Calculated properties

Calculations on NaLi5F6 in P-3m1 with r2SCAN meta-GGA yield an E_form of -3.1 eV per atom.
Calculations on TlAgCu2F6 in P4/nbm with r2SCAN meta-GGA yield an E_form of -1.7 eV per atom.
Calculations on ordered W0.75Mo0.25Si2 in P4/mmm with r2SCAN meta-GGA yield an E_form of -0.4 eV per atom.
With r2SCAN meta-GGA, we obtain for Tl2Ba2CaNi2O8 in I4/mmm an E_form of -1.8 eV per atom.
Calculations on calcium carbonate in P213 with DFT (PBE) yield an E_form of -2.2 eV per atom. Experiment gives CaCO3 (R-3c) a formation enthalpy of -1206.9 kJ/mol (298 K).
Calculations on ErPdZn in P-62m with DFT (PBE) yield an E_form of -0.8 eV per atom.
Calculations on Ti2NbBr6 in P-1 with r2SCAN+rVV10 yield an E_form of -1.2 eV per atom.
With r2SCAN meta-GGA, we obtain for FeCo3H in I4mm an E_form of 0.0 eV per atom.
Calculations on PrMnCo4 in P63/mmc with r2SCAN meta-GGA yield an E_form of 0.0 eV per atom.
Calculations on PaCAs in P4/nmm with r2SCAN meta-GGA yield an E_form of -0.5 eV per atom.
With PBE0, we obtain for caesium perchlorate in I41/amd an E_form of -0.7 eV per atom. Experimentally, CsClO4 (Pnma) has a formation enthalpy of -443.1 kJ/mol, or -0.7654 eV/atom (298.15 K, evaluated thermochemical table).
With DFT (PBEsol), we obtain for Co2N in Pnnm an E_form of -0.1 eV per atom.
With r2SCAN meta-GGA, we obtain for Pb3V2O8 in R-3m an E_form of -2.1 eV per atom. Experiment gives Pb3V2O8 (P21/c) a formation enthalpy of -2374 kJ/mol (298 K).
Calculations on LiYCuZn in P4/nmm with r2SCAN meta-GGA yield an E_form of -0.1 eV per atom.
Calculations on VMnOsSi in F-43m with DFT (PBE) yield an E_form of -0.4 eV per atom.
Calculations on ordered Cs0.5Na0.5Cl in R-3m with DFT (PBE) yield an E_form of -1.9 eV per atom.